DFT results

When tetragonal lithium titanosilicate (Li2TiSiO5) (P4/nmm, tetragonal) is calculated with r2SCAN, the bulk elastic modulus is 114 GPa.
When monoclinic BaSrCe2O6 (P21/m, monoclinic) is calculated with r2SCAN, the bulk elastic modulus is 121 GPa.
We ran r2SCAN on orthorhombic Mn2Ir (Cmcm, orthorhombic) and found that its bulk elastic modulus is 157 GPa.
When orthorhombic La4O4Se2S (Amm2, orthorhombic) is calculated with r²SCAN+rVV10, the bulk elastic modulus is 86 GPa.
When monoclinic AgAlTeS (Cc, monoclinic) is calculated with r²SCAN+rVV10, the bulk elastic modulus is 59 GPa.
When cubic disodium oxide (Na2O) (Fm-3m, cubic) is calculated with r²SCAN+U, the bulk elastic modulus is 53 GPa. Measurements on it find a bulk modulus of 55.6 GPa (synchrotron powder X-ray diffraction in a diamond anvil cell).
When tetragonal CuHg2AlSe4 (I-4, tetragonal) is calculated with r²SCAN+rVV10, the bulk elastic modulus is 63 GPa.
We ran r²SCAN+rVV10 on rhombohedral In3S (R-3m, rhombohedral) and found that its bulk elastic modulus is 45 GPa.
When LuCoGe (Pnma) is calculated with r2SCAN, the bulk elastic modulus is 108 GPa.
When Ca2Bi2O5 (P-1) is calculated with r²SCAN+rVV10, the bulk elastic modulus is 57 GPa.
We ran r2SCAN on trigonal lanthanum gallium silicate (La3Ga5SiO14) (P3, trigonal) and found that its bulk elastic modulus is 95 GPa.
When monoclinic Ba2LaAg5S6 (C2/m, monoclinic) is calculated with r2SCAN, the bulk elastic modulus is 55 GPa.